Calculated properties

Experiment gives Si3N4 (Fd-3m) a band gap of 5.05 eV (γ, spinel).
Q: What does HSE give for gamma-silicon nitride in Fd-3m, No. 227?
A: The calculated largest energy gap near the Fermi level is 4.756 eV and the calculated energy separation between the highest filled and lowest empty states is 4.756 eV.

Experiment gives SrCrO4 (P21/c) a band gap of 2.44 eV (powder, UV-visible diffuse reflectance).
Task: estimate the vdW-DF2 result for SrCrO4 (strontium chromate) in I41/a, No. 88.
Answer: calculated largest energy gap near the Fermi level 2.493 eV and calculated energy separation between the highest filled and lowest empty states 2.493 eV

When undoped Tl4SiS4 (phase not stated) is measured, the band gap is 2.2 eV.
Task: estimate the DFT-LDA result for Cd substituting for Tl (site 1 of 4) in Tl4SiS4 in Cc (12.5% Cd).
Answer: calculated largest energy gap near the Fermi level 0.718 eV and calculated energy separation between the highest filled and lowest empty states 0.000 eV

Q: What does DFT-LDA give for an iridium atom occupying an aluminum lattice site in MgAl2O4 (magnesium aluminate) in Cmcm, No. 63 (1 out of 12)?
A: The calculated largest energy gap near the Fermi level is 2.677 eV and the calculated energy separation between the highest filled and lowest empty states is 2.677 eV.

Q: What does LDA+U give for SrTiF6 in Fm-3m?
A: The calculated largest energy gap near the Fermi level is 4.828 eV and the calculated energy separation between the highest filled and lowest empty states is 4.828 eV.

Task: estimate the HISS result for a calcium atom occupying a barium lattice site (site 2 of 3) in Ba5Hf4S13 in I4/mmm, No. 139 (1 out of 10).
Answer: calculated largest energy gap near the Fermi level 1.768 eV and calculated energy separation between the highest filled and lowest empty states 1.768 eV

When PbSnS2 (Pnma) is measured, the optical gap is 1.05 eV.
Q: What does DSH give for PbSnS2 in P21/c?
A: The calculated largest energy gap near the Fermi level is 1.537 eV and the calculated energy separation between the highest filled and lowest empty states is 1.537 eV.

Q: What does GGA-PBEsol give for an iridium atom occupying an indium lattice site in pyrochlore indium disilicate (1 out of 8)?
A: The calculated largest energy gap near the Fermi level is 0.978 eV and the calculated energy separation between the highest filled and lowest empty states is 0.978 eV.

Q: What does B1WC give for Al5GaP6 in R3, No. 146?
A: The calculated largest energy gap near the Fermi level is 2.631 eV and the calculated energy separation between the highest filled and lowest empty states is 2.631 eV.

When undoped SrTiO3 (cubic perovskite, Pm-3m) is measured, the band gap is 3.3 eV (indirect, approximate).
Task: estimate the vdW-DF-cx result for an iridium atom occupying a titanium lattice site in tausonite (strontium titanate) (1 out of 8).
Answer: calculated largest energy gap near the Fermi level 1.033 eV and calculated energy separation between the highest filled and lowest empty states 0.000 eV

Q: What does HSE give for Ba3CaGe2O8 in P-3m1, No. 164?
A: The calculated largest energy gap near the Fermi level is 6.031 eV and the calculated energy separation between the highest filled and lowest empty states is 6.031 eV.

Task: estimate the GGA-PBEsol result for a neutral nitrogen-site vacancy (next to 1 B) in BGa2N3 in Imm2, No. 44 (cell size N_atoms = 30) (remark: doubtful: two programs disagree under PBEsol).
Answer: calculated largest energy gap near the Fermi level 2.201 eV